| compound | space group | functional | remark | result | expt. |
|---|---|---|---|---|---|
| BaAu2SnSe4 | I222 | r2SCAN and r2SCAN+rVV10 | - | ε∞ 7.44; ionic contribution to the dielectric constant 5.38; real part of the refractive index 2.73; refractive index anisotropy (Δn) 0.434; normal-incidence reflectance below the band gap 0.215; αel 37.5 Å³ per formula unit | - |
| Sc₂(TeO₃)₃ | P2₁/c, No. 14 | r²SCAN | - | ε∞ 4.04; ionic contribution to the dielectric constant 9.38; real part of the refractive index 2.01; refractive index anisotropy (Δn) 0.074; normal-incidence reflectance below the band gap 0.113; αel 25.5 Å³ per formula unit | - |
| CaGe₄O₉ | C2, No. 5 | HSE | - | ε∞ 3.15; real part of the refractive index 1.77; refractive index anisotropy (Δn) 0.031; normal-incidence reflectance below the band gap 0.078; αel 16.9 Å³ per formula unit | - |
| Ba4MnSn3O12 | Im-3m | r2SCAN+U and HSE06 | - | ε∞ 4.80; ionic contribution to the dielectric constant 18.4; real part of the refractive index 2.19; refractive index anisotropy (Δn) 0.000; normal-incidence reflectance below the band gap 0.139; αel 36.2 Å³ per formula unit | - |
| MnGeF₆ | Fm-3m, No. 225 | r2SCAN+U and HSE06 | has imaginary modes | ε∞ 1.97; real part of the refractive index 1.40; refractive index anisotropy (Δn) 0.000; normal-incidence reflectance below the band gap 0.028; αel 6.95 Å³ per formula unit; highest LO frequency of the IR-active modes 694 1/cm | - |
| cubic Ca₂Si | - | HSE | - | ε∞ 9.27; real part of the refractive index 3.04; refractive index anisotropy (Δn) 0.000; normal-incidence reflectance below the band gap 0.255; αel 16.1 Å³ per formula unit | Ca2Si (Pnma): refractive index 3.53 (film, transmission and reflection spectra) |
| Zn3(BO3)(PO4) | Cm | HSE | - | ε∞ 2.94; real part of the refractive index 1.72; refractive index anisotropy (Δn) 0.021; normal-incidence reflectance below the band gap 0.069; αel 12.3 Å³ per formula unit | - |
| γ-TeO2 | P212121 | r²SCAN | - | ε∞ 4.56; ionic contribution to the dielectric constant 10.6; real part of the refractive index 2.14; refractive index anisotropy (Δn) 0.114; normal-incidence reflectance below the band gap 0.131; αel 6.16 Å³ per formula unit | TeO2 (alpha, tetragonal paratellurite, P41212): electronic permittivity 5.38 (single crystal, along c, 300 K, FT-IR reflectance); TeO2 (amorphous): refractive index 2.2 (at 589 nm); TeO2 (tellurite, Pbca): size of the birefringence 0.35 (single crystal, at 671 nm) |
| yttrium silver scandium sulfide YAg₂ScS₄ | P2/m, No. 10 | r²SCAN | has imaginary modes | ε∞ 7.38; real part of the refractive index 2.72; refractive index anisotropy (Δn) 0.144; normal-incidence reflectance below the band gap 0.213; αel 26.6 Å³ per formula unit; highest LO frequency of the IR-active modes 331 1/cm | - |
| low-BaSi₂O₅ | - | r²SCAN | - | ε∞ 2.56; ionic contribution to the dielectric constant 4.96; real part of the refractive index 1.60; refractive index anisotropy (Δn) 0.028; normal-incidence reflectance below the band gap 0.053; αel 10.3 Å³ per formula unit | refractive index 1.617 (sanbornite (β, orthorhombic), at 589 nm, single value for biaxial crystal) |
| LiClO4·H2O | C2/c | HSE | - | ε∞ 2.23; real part of the refractive index 1.49; refractive index anisotropy (Δn) 0.030; normal-incidence reflectance below the band gap 0.039; αel 6.29 Å³ per formula unit | - |
| ludwigite (Mg₂FeO₂(BO₃)) | - | HSE | - | ε∞ 3.47; real part of the refractive index 1.86; refractive index anisotropy (Δn) 0.096; normal-incidence reflectance below the band gap 0.091; αel 9.26 Å³ per formula unit | refractive index 1.985 (ludwigite, at 589 nm, greatest principal value) |
| silver iron fluoride AgFe₂F₈ | C2/m, No. 12 | HSE | - | ε∞ 3.01; real part of the refractive index 1.74; refractive index anisotropy (Δn) 0.244; normal-incidence reflectance below the band gap 0.072; αel 13.1 Å³ per formula unit | - |
| CaAg2CoF6 | P21/c | HSE | - | ε∞ 2.52; real part of the refractive index 1.59; refractive index anisotropy (Δn) 0.009; normal-incidence reflectance below the band gap 0.052; αel 11.1 Å³ per formula unit | - |
| gallium aluminum nitride GaAl₃N₄ | Pmn2₁, No. 31 | r²SCAN | - | ε∞ 4.47; ionic contribution to the dielectric constant 4.09; real part of the refractive index 2.11; refractive index anisotropy (Δn) 0.042; normal-incidence reflectance below the band gap 0.128; αel 10.9 Å³ per formula unit | - |
| barium copper tungsten oxide Ba₂CuWO₆ | I4/mmm, No. 139 | r2SCAN and HSE06 | - | ε∞ 4.56; ionic contribution to the dielectric constant 18.4; real part of the refractive index 2.13; refractive index anisotropy (Δn) 0.117; normal-incidence reflectance below the band gap 0.131; αel 17.5 Å³ per formula unit | - |